{"compound": "GaAl2AsSb2", "space_group": "Imm2", "system": "at 1.5 GPa", "method": "PBEsol", "remark": "without LO-TO splitting", "highest phonon wavenumber at q = 0 (without LO–TO splitting) [cm⁻¹]": 358}
{"compound": "NaLaZr2O6", "space_group": "I-42m", "method": "MACE-MPA-0+D3(BJ) (machine-learned potential)", "remark": "without LO-TO splitting", "highest phonon wavenumber at q = 0 (without LO–TO splitting) [cm⁻¹]": 774}
{"compound": "Hg4S2TeSe", "space_group": "P-4m2", "method": "PET-OMat-S (machine-learned potential)", "remark": "without LO-TO splitting", "highest phonon wavenumber at q = 0 (without LO–TO splitting) [cm⁻¹]": 219}
{"compound": "Re2S3Se", "space_group": "P3m1", "method": "PBE+D3(BJ)", "remark": "without LO-TO splitting", "highest phonon wavenumber at q = 0 (without LO–TO splitting) [cm⁻¹]": 367}
{"compound": "BiAlPAs", "space_group": "P3m1", "method": "PBE+D3(BJ)", "remark": "without LO-TO splitting", "highest phonon wavenumber at q = 0 (without LO–TO splitting) [cm⁻¹]": 446}
{"compound": "hexagonal tungsten mononitride", "space_group": "P-6m2", "system": "uniaxial strain ε = +0.8% along [1-100]", "method": "PBE", "remark": "without LO-TO splitting", "highest phonon wavenumber at q = 0 (without LO–TO splitting) [cm⁻¹]": 460}
{"compound": "wurtzite cadmium telluride", "method": "r2SCAN", "remark": "without LO-TO splitting", "highest phonon wavenumber at q = 0 (without LO–TO splitting) [cm⁻¹]": 143, "experimental value": "CdTe (F-43m): highest zone-centre phonon 141 cm⁻¹ (Raman scattering)"}
{"compound": "KBaI3", "space_group": "Pnma", "method": "WC", "remark": "without LO-TO splitting", "highest phonon wavenumber at q = 0 (without LO–TO splitting) [cm⁻¹]": 127}
{"compound": "gallium phosphide", "space_group": "F-43m", "system": "fixed GaAs cell", "method": "PBE", "remark": "without LO-TO splitting", "highest phonon wavenumber at q = 0 (without LO–TO splitting) [cm⁻¹]": 294, "experimental value": "unstrained GaP (F-43m): highest zone-centre phonon 364.8 cm⁻¹ (far-infrared ellipsometry)"}
{"compound": "Cu3PBi", "space_group": "P-6m2", "method": "PET-MAD-S 1.6 (machine-learned potential)", "remark": "without LO-TO splitting", "highest phonon wavenumber at q = 0 (without LO–TO splitting) [cm⁻¹]": 470}
{"compound": "PdGeAs", "space_group": "F-43m", "method": "r2SCAN", "remark": "without LO-TO splitting", "highest phonon wavenumber at q = 0 (without LO–TO splitting) [cm⁻¹]": 161}
{"compound": "zincblende gallium arsenide", "method": "RPBE", "remark": "without LO-TO splitting", "highest phonon wavenumber at q = 0 (without LO–TO splitting) [cm⁻¹]": 248, "experimental value": "highest zone-centre phonon 268.2 cm⁻¹ (far-infrared ellipsometry)"}
{"compound": "Li6O2ClBr", "space_group": "P4/mmm", "system": "under biaxial strain of -1% in the (001) plane", "method": "LDA", "remark": "without LO-TO splitting", "highest phonon wavenumber at q = 0 (without LO–TO splitting) [cm⁻¹]": 583}
{"compound": "BaAg5", "space_group": "P6/mmm", "system": "fixed BaSn5 cell", "method": "PBEsol", "remark": "without LO-TO splitting", "highest phonon wavenumber at q = 0 (without LO–TO splitting) [cm⁻¹]": 133}
{"compound": "lanthanum copper oxyselenide", "space_group": "P4/nmm", "system": "under biaxial strain of -1.5% in the (110) plane", "method": "PBEsol", "remark": "without LO-TO splitting", "highest phonon wavenumber at q = 0 (without LO–TO splitting) [cm⁻¹]": 457}
{"compound": "SrCu2O3", "space_group": "Cmmm", "method": "PBEsol", "remark": "without LO-TO splitting", "highest phonon wavenumber at q = 0 (without LO–TO splitting) [cm⁻¹]": 609}